First-principles data

At the optB88-vdW level, Ag1 Mg1 Pd1 Sn1 [F-43m] shows a mean atomic volume of 18.5 Å^3/atom.
According to DFT (PBEsol), otavite (CdCO3) [R-3c] (at 6 GPa) has a mean atomic volume of 10.9 Å^3/atom. Experiment gives CdCO3 (R-3c) at ambient pressure a volume of 11.39 Å³/atom (diffraction).
According to DFT (LDA), Pd (at a pressure of 20 GPa) has a mean atomic volume of 13.2 Å^3/atom. When Pd (Fm-3m) at ambient pressure is measured, the volume is 14.75 Å³/atom (diffraction).
According to DFT (PBEsol), B1 N1 [F-43m] has a mean atomic volume of 5.9 Å^3/atom. Experiment gives it a volume of 5.91 Å³/atom (diffraction).
According to rSCAN, alpha-GeTe [R3m] (+1% biaxial strain in the (0001) plane) has a mean atomic volume of 28.4 Å^3/atom. Experiment gives unstrained GeTe (Fm-3m) a volume of 27.27 Å³/atom (diffraction).
According to DFT (LDA), Cd3 Se2 Te1 [P-3m1] has a mean atomic volume of 22.9 Å^3/atom.
At the DFT (PBE) level, zinc blende AlP [F-43m] (biaxially strained by -1% in the (001) plane) shows a mean atomic volume of 20.6 Å^3/atom.
At the DFT (r2SCAN) level, Pt [Fm-3m] (at 5 GPa) shows a mean atomic volume of 15.1 Å^3/atom. Experiment gives Pt (Fm-3m) at ambient pressure a volume of 15.09 Å³/atom (diffraction).
At the DFT (PBE) level, Pt1 S1 [P4_2/mmc] (at a pressure of 5 GPa) shows a mean atomic volume of 18.3 Å^3/atom. As measured, Pt1 S1 (P42/mmc) at ambient pressure has a volume of 18.36 Å³/atom (diffraction).
At the DFT (LDA) level, hcp Ca (initial structure: hcp) shows a mean atomic volume of 37.6 Å^3/atom. Experiment gives Ca (Fm-3m) a volume of 43.34 Å³/atom (diffraction).
At the PET-OMAD-S (machine-learned potential) level, wurtzite GaN [P63mc] (+0.75% biaxial strain in the (0001) plane) shows a mean atomic volume of 11.5 Å^3/atom. In experiments on unstrained GaN (P63mc), the volume is 11.52 Å³/atom (diffraction).
According to DFT (PBEsol), Ba1 Fe2 P2 [I4/mmm] has a mean atomic volume of 17.2 Å^3/atom. Measurements on it find a volume of 18.35 Å³/atom (diffraction).
According to DFT (PBE), rock-salt NbC [Fm-3m] has a mean atomic volume of 11.3 Å^3/atom. As measured, NbC (Fm-3m) has a volume of 11.16 Å³/atom (diffraction).
At the DFT (PBEsol) level, Al1 N2 Sc1 [P-4m2] (biaxially strained by +2% in the (001) plane) shows a mean atomic volume of 12.4 Å^3/atom.
At the DFT (r2SCAN) level, Al2 Cu1 [P-3m1] shows a mean atomic volume of 14.2 Å^3/atom. Experimentally, Al2 Cu1 (I4/mcm) has a volume of 14.96 Å³/atom (diffraction).
At the DFT (LDA) level, Ir3 Ni1 [P-6m2] shows a mean atomic volume of 13.1 Å^3/atom.